Calculated properties

[PBE] Li₄AgI₅ (I4/mmm): V/N = 27.9 Å³/atom
[r²SCAN] Nb₃Ta₃PtAl (R3), (0001) in-plane biaxial strain of +1.5%: V/N = 17.6 Å³/atom
[PBEsol] YNaOS (P3m1): wavenumber of the lowest-lying optical phonon at the Brillouin zone centre (negative if imaginary) = 94.63 cm⁻¹
[GFN1-xTB (tight binding)] AlB₅N₆ (Cm), (100) in-plane biaxial strain of -2.4%: strain energy = 17.83 meV/atom, avg. in-plane stress (+ = tension) = -18.31 GPa
[mBJ] HfSi₃C₄ (P3m1), under 1.5 GPa pressure: harmonic mean of the directional hole effective masses = 0.504 m_0
[r²SCAN] 10H-ZnS (P6₃mc), -1% [112̄0] uniaxial strain: theoretical lowest direct band-gap energy E_dir = 2.713 eV; vs expt.: unstrained ZnS (sphalerite, F-43m): band gap 3.6 eV
[MS2] sphalerite ZnTe, (001) in-plane biaxial strain of +2.4%: V/N = 28.4 Å³/atom; vs expt.: unstrained ZnTe (F-43m): volume 28.22 Å³/atom (diffraction)
[PBE] delta3-MoN, (0001) in-plane biaxial strain of +2%: strain energy = 13.60 meV/atom, avg. in-plane stress (+ = tension) = 10.49 GPa
[PBE] Ta₂NbC₃ (P3̄m1): V/N = 11.2 Å³/atom
[r²SCAN] Ta2WVP4 (P3m1): average DOS within approximately ±0.2 eV of the Fermi level = 0.307 states/eV per atom
[PBEsol] HfVO₄ (P2₁/c), +0.8% [010] uniaxial strain: unit-cell parameter a = 5.499 Å, cell length b = 4.729 Å, c-axis lattice parameter = 5.519 Å, crystallographic density Dx = 7.388 g/cc, avg. NN distance rNN = 1.937 Å, shortest O–neighbor distance in the first coordination shell = 1.902 Å
[PBEsol] SnSiO₄ (C2/m): E_form = -2.05 eV per atom
[AM05] marcasite-type RuP₂ (Pnnm) (remark: doubtful): harmonic mean of the directional hole effective masses = 0.254 m_0
[SevenNet-l3i5 (machine-learned potential)] ScBN₂ (C2/m) (remark: without LO-TO splitting): highest optical phonon frequency at Γ = 1094 cm⁻¹
[PBE+D3(BJ)] Li4PbN2 (I41/amd): theoretical band gap = 0.21 eV
[PBEsol] perovskite RbMnF₃, (001) in-plane biaxial strain of -4.5%: electron band mass = 0.48 m_0